| Crystal | Space group | System | Method | Result | observed |
|---|---|---|---|---|---|
| InNbS3 | P21/m | +1% biaxial strain in the (100) plane, other dimensions held | r2SCAN-L | density of states within about 0.2 eV of the Fermi level 0.206 states/eV per atom | - |
| monoclinic Pd₄Cu₃Sn₂ intermetallic | C2/m, no. 12 | - | DFT-LDA | density of states within about 0.2 eV of the Fermi level 0.280 states/eV per atom | - |
| tetragonal titanium manganese antimonide TiMnSb | P4/nmm, no. 129 | - | LDA (VWN) | density of states within about 0.2 eV of the Fermi level 0.551 states/eV per atom | - |
| tetragonal cesium lanthanum bismuth sulfide Cs₂La₂Bi₂S | I4/mmm, no. 139 | - | GGA-PBEsol | density of states within about 0.2 eV of the Fermi level 0.517 states/eV per atom | - |
| Co3Pt2 | P-3m1 | - | WC | density of states within about 0.2 eV of the Fermi level 0.964 states/eV per atom; spin polarisation near the Fermi level -37.23 %; largest spin moment on one atom 1.865 μB | - |
| L21 Co₂FeAl | - | (110) plane strained biaxially by +0.8% | HSE06 hybrid DFT | density of states within about 0.2 eV of the Fermi level 0.226 states/eV per atom; spin polarisation near the Fermi level 21.82 %; largest spin moment on one atom 3.161 μB | CoFe0.5Al0.5 (Pm-3m): ordered moment = 2.68 μB (film, 10 nm, for Fe, 300 K, XMCD sum rules) |
| hexagonal titanium carbide | P6₃/mmc, no. 194 | 4 GPa | BLYP | density of states within about 0.2 eV of the Fermi level 0.264 states/eV per atom; mean Fermi velocity 4.026 10⁵ m/s | - |
| monoclinic MoSnS₂Se₂ | C2/m, no. 12 | in the unit cell of HfSnS₂Se₂ | rVV10 | density of states within about 0.2 eV of the Fermi level 0.425 states/eV per atom; shear modulus (Hill average) 14.72 GPa; Young's modulus (Hill average) 35.55 GPa; Poisson's ratio (Hill average) 0.207 | - |
| monoclinic Cu₃AsTe₄ | Pm, no. 6 | - | r2SCAN meta-GGA | density of states within about 0.2 eV of the Fermi level 0.508 states/eV per atom | - |
| orthorhombic Rh₅Al₃ intermetallic | Cmmm, no. 65 | (010) plane strained biaxially by +1% | BLYP | density of states within about 0.2 eV of the Fermi level 0.626 states/eV per atom | - |
| orthorhombic magnesium hafnium nitride MgHf₄N₅ | Immm, no. 71 | - | r2SCAN meta-GGA | density of states within about 0.2 eV of the Fermi level 0.208 states/eV per atom; shear modulus (Hill average) 181.6 GPa; Young's modulus (Hill average) 440.2 GPa; Poisson's ratio (Hill average) 0.212; longitudinal speed of sound in a polycrystal 6.489 km/s; transverse speed of sound in a polycrystal 3.921 km/s | - |
| tetragonal Ta₂Ni₂Al intermetallic | P4/mbm, no. 127 | - | GGA-PBEsol | density of states within about 0.2 eV of the Fermi level 0.598 states/eV per atom | - |
| rhombohedral GaB₄P₅ | R3m, no. 160 | (0001) plane strained biaxially by -1% | r2SCAN meta-GGA | density of states within about 0.2 eV of the Fermi level 0.085 states/eV per atom; energy relative to the unstrained cell 2.932 meV/atom; mean in-plane stress, positive in tension -3.258 GPa | - |
| monoclinic Pd₇Al₃ intermetallic | C2/m, no. 12 | (010) plane strained biaxially by -1.6% | r2SCAN meta-GGA | density of states within about 0.2 eV of the Fermi level 0.290 states/eV per atom; energy relative to the unstrained cell 5.150 meV/atom; mean in-plane stress, positive in tension -3.657 GPa | - |
| orthorhombic pentacopper silicide | Amm2, no. 38 | - | v2-sregTM | density of states within about 0.2 eV of the Fermi level 0.265 states/eV per atom | - |
| rhombohedral GeSb₃ | R-3m, no. 166 | in the unit cell of SnSb₃ | r2SCAN meta-GGA | density of states within about 0.2 eV of the Fermi level 0.436 states/eV per atom | - |